Formula & Symmetry & Case & Functional & Remark & E$_{vac}$ − E$_F$ [eV] & experiment \\
\hline
In$_3$Sr & #194 & (0001)-oriented surface, film thickness 10.0 Å & PBE+D3(BJ) & - & 3.09 & - \\
TiSn2SSe5 & Cm & sheet, 1 layer & PBE+D3(BJ) & doubtful & 5.58 & - \\
Ti$_2$Si$_3$Ge & #5 & (100)-oriented surface, film thickness 6.4 Å & GGA-PBE & - & 4.22 & - \\
AuZn & #194 & (10$\bar{1}$0)-oriented surface, film thickness 6.8 Å & rev-vdW-DF2 & - & 4.42 & - \\
TiFe3Co2 & Cmmm & (100) surface, 8.0 Å film & AM05 & doubtful & 4.29 & - \\
Mg$_3$Au & - & (0001) film, around 13 Å in thickness & GGA-PBE & - & 3.32 & - \\
WTiTe$_3$Se & - & sheet & GGA-PBE & doubtful & 5.12 & - \\
HfGe$_2$ & #63 & (001)-oriented surface, film thickness 9.4 Å & r²SCAN & - & 4.32 & - \\
Nb & Im-3m & (111) surface, 8.5 Å film & GGA-PBE & - & 3.89 & work function 4.08 eV ((111) face) \\
hcp Cu & - & (0001)-oriented surface, film thickness 16.5 Å & MS2 & - & 4.90 & Cu (Fm-3m): work function 4.46 eV (polycrystal, contact potential) \\
WVO4 & Cmmm & (010) surface, 13.7 Å film & WC & - & 5.14 & - \\
Sc$_4$COCl$_4$ & - & neutral Sc vacancy ($\mathrm{V_{Sc}}$) (next to 1 C, 3 Cl and 2 O) in a sheet, simulation box of 20 atoms & PW91 & doubtful & 5.02 & - \\
FeNiB$_2$ & - & (010) film, ~7 Å thick, indexed on the ordered crystal's axes & r²SCAN & doubtful & 4.75 & - \\
HfPtSeSTe2 & - & sheet & GGA-PBE & doubtful & 4.35 & - \\
LiHg$_3$ & - & (0001) film, around 7 angstroms thick, outermost mercury swapped out for gold & AM05 & - & 4.17 & - \\
C40 TaGe$_2$ & - & (0001)-oriented surface, film thickness 11.2 Å & GGA-PBEsol & - & 4.38 & - \\